Calculated properties

Q: What does HSE06+D3(BJ) give for CdSn<sub>3</sub>Zn<sub>2</sub>O<sub>6</sub> [Cm]?
A: The theoretical largest eigenvalue gap in the neighborhood of the Fermi level is 2.145 eV and the theoretical gap between the highest occupied and lowest unoccupied levels is 2.145 eV.

Task: estimate the SCAN0 result for La<sub>2</sub>ZnPtO<sub>6</sub> [R-3].
Answer: theoretical largest eigenvalue gap in the neighborhood of the Fermi level 4.580 eV and theoretical gap between the highest occupied and lowest unoccupied levels 4.580 eV

Task: estimate the DD-r2SCANH result for Va<sub>Zn</sub><sup>×</sup> in YZnGeN<sub>3</sub> [Cc] (36-atom cell) (remark: doubtful).
Answer: theoretical largest eigenvalue gap in the neighborhood of the Fermi level 2.017 eV

Q: What does PBEsol give for Hf substituting for Mo (site 1 of 2) in β-MgMoO4 [C2/m] (1 in 4)?
A: The theoretical largest eigenvalue gap in the neighborhood of the Fermi level is 2.720 eV and the theoretical gap between the highest occupied and lowest unoccupied levels is 0.000 eV.
Experiment gives undoped MgMoO4 (C2/m) a band gap of 4.97 eV (single crystal, optical absorption edge).

Task: estimate the HSE06+D3(BJ) result for Pd<sub>Ag</sub> in AgC<sub>4</sub>N<sub>3</sub> [Ima2] (1 in 4) (remark: doubtful).
Answer: theoretical largest eigenvalue gap in the neighborhood of the Fermi level 2.401 eV

Q: What does HSE06 give for RbTbCdTe<sub>3</sub> [Cmcm] (remark: not the ground state)?
A: The theoretical largest eigenvalue gap in the neighborhood of the Fermi level is 2.028 eV, the theoretical gap between the highest occupied and lowest unoccupied levels is 2.028 eV and the maximum local spin moment is 6.030 μ_B.

Task: estimate the HSE06 result for S<sub>O</sub> in K<sub>2</sub>H<sub>6</sub>PbO<sub>6</sub> [R-3] (1 in 24).
Answer: theoretical largest eigenvalue gap in the neighborhood of the Fermi level 2.819 eV and theoretical gap between the highest occupied and lowest unoccupied levels 2.819 eV

Q: What does B3PW91 give for Sb<sub>S</sub> in BaPdS<sub>2</sub> [Cmcm] (1 in 16) (remark: doubtful: the step to a band edge, which was taken from another method's bands, may not hold here)?
A: The theoretical largest eigenvalue gap in the neighborhood of the Fermi level is 1.295 eV and the theoretical gap between the highest occupied and lowest unoccupied levels is 1.295 eV.